Calculated properties

## monoclinic Ca10Si3O12(SO4)3F2 (space group Pm)
HSE06 hybrid DFT results
theoretical least direct gap: 6.49 eV

## rhombohedral BiFeO3
HSE06 hybrid DFT results
theoretical least direct gap: 3.57 eV
density: 8.27 g/cm³
energy above competing phases: 25 meV/atom
experiment: density = 8.39 g/cm³ (polycrystal, X-ray)

## monoclinic indium aluminum arsenide InAl2As3 (space group Cc)
HSE06 hybrid DFT results
theoretical least direct gap: 2.04 eV

## anticotunnite Li2O
HSE06 hybrid DFT results
theoretical least direct gap: 7.49 eV

## orthorhombic barium indium oxide Ba2In2O5 (space group Ima2)
HSE06 hybrid DFT results
theoretical least direct gap: 2.19 eV
experiment: optical gap = 2.94 eV (at an unstated temperature, by diffuse reflectance spectroscopy, on a polycrystal)

## cubic IrSbTe (space group P2_13)
HSE06 hybrid DFT results
theoretical least direct gap: 1.61 eV

## trigonal calcium magnesium arsenide CaMg2As2 (space group P-3m1)
HSE06 hybrid DFT results
theoretical least direct gap: 2.42 eV

## tetragonal Rb2K2OBr2 (space group I4/mmm)
HSE06 hybrid DFT results
theoretical least direct gap: 2.14 eV

## rhombohedral molybdenum fluoride MoF3 (space group R-3c)
HSE06 hybrid DFT results
theoretical least direct gap: 4.09 eV
density: 4.05 g/cm³
energy above competing phases: -154 meV/atom
experiment: density = 4.64 g/cm³

## monoclinic yttrium sulfide YS2 (space group P2_1/c)
HSE06 hybrid DFT results
theoretical least direct gap: 1.99 eV

## monoclinic lead sulfide PbS3 (space group P2_1/m)
HSE06 hybrid DFT results
theoretical least direct gap: 0.69 eV
theoretical band gap with spin-orbit coupling: 0.60 eV

## β-SnS (space group Cmcm)
HSE06 hybrid DFT results
theoretical least direct gap: 1.11 eV
theoretical band gap with spin-orbit coupling: 0.55 eV
experiment: SnS (alpha-SnS, orthorhombic Pnma): smallest direct gap = 1.3 eV (single crystal, 300 K, spectroscopic ellipsometry); SnS (orthorhombic layered, Pnma): band gap = 1.15 eV (80 K, optical absorption)

## rhombohedral cadmium aluminum selenide Cd3Al2Se6 (space group R3)
HSE06 hybrid DFT results
theoretical least direct gap: 2.39 eV
theoretical band gap with spin-orbit coupling: 2.26 eV

## Ge5Si11 (space group P1)
HSE06 hybrid DFT results
theoretical least direct gap: 1.41 eV

## orthorhombic magnesium beryllium selenide MgBe2Se3 (space group Cmc2_1)
HSE06 hybrid DFT results
theoretical least direct gap: 4.43 eV

## orthorhombic sodium thallium sulfide NaTlS3 (space group Cmc2_1)
HSE06 hybrid DFT results
theoretical least direct gap: 1.33 eV